Simulation summary

Formula & Symmetry & Theory & Cell volume per atom [A^3/atom] & measured \\
\hline
LiPd2Au9 & P-3m1 & r2SCAN & 16.7 & - \\
ordered LaP0.25As0.25Sb0.5 & P2/m & HISS+SOC & 31.7 & - \\
chalcopyrite CuInS2 & I-42d & r2SCAN-L & 21.4 & volume = 21.04 Å³/atom (diffraction) \\
ordered Sr0.5Ca1.5MgSe3 & C2 & r2SCAN & 25.1 & - \\